Computed values

When La2GeSiO7 (Cm) is calculated with GGA-PBE, the mean electron effective mass is 0.56 m_e.
When a freestanding sheet of platinum(IV) selenide (PtSe2) is calculated with GGA-PBEsol, the mean electron effective mass is 0.27 m_e.
When B2 nickel monoaluminide (+1.5% equibiaxial strain in (111)) is calculated with GGA-PBEsol, the volume is 12 Å³/atom. In the lab, unstrained NiAl (Pm-3m) shows a volume of 11.96 Å³/atom (diffraction).
We ran r²SCAN on AlIn2As3 (P3m1) (remark: doubtful: it includes the strain energy of another functional's geometry) and found that its formation energy is -0.4 eV/atom.
When a sheet of BiTeCl (-0.8% uniaxial strain along a shortest lattice vector) is calculated with PBE+D3, the energy relative to the unstrained cell is 0.289 meV/atom and the uniaxial stress, positive in tension is -0.221 N/m.
We ran GGA-PBE on CuBe3O4 (Amm2) and found that its lowest optical phonon at the zone centre (negative if imaginary) is 29.76 cm⁻¹.
We ran r²SCAN on VTiO4 (P21/c) (-1.5% equibiaxial strain in (001)) and found that its net magnetic moment is 0.2 μB/atom.
When Zr2PbSnO6 (Pmm2) is calculated with GGA-PBE, the density is 6.733 g/cm³, the mean distance to the nearest neighbour is 2.130 Å, the lattice constant a is 4.130 Å, the lattice constant b is 8.305 Å, the lattice constant c is 4.346 Å and the mean distance from the Sn site to its 12 nearest neighbours is 2.963 Å.
When hafnium(IV) silicate (HfSiO4) (C2) (under an applied pressure of 4 GPa) is calculated with vdW-DF-cx (remark: doubtful), the hole mass (harmonic mean over directions) is 2.886 m_e.
We ran GGA-PBEsol on GaBAsSb (Pmm2) and found that its formation energy is 0.2 eV/atom.
We ran HSE on Mn3Nb3Li4Te2O16 (Cm) (remark: not the ground state) and found that its calculated band gap is 1.7 eV.
When Sn2Cs2Cl3I3 (P-4m2) is calculated with GGA-PBE (remark: doubtful: it includes the strain energy of another functional's geometry), the formation energy is -1.2 eV/atom.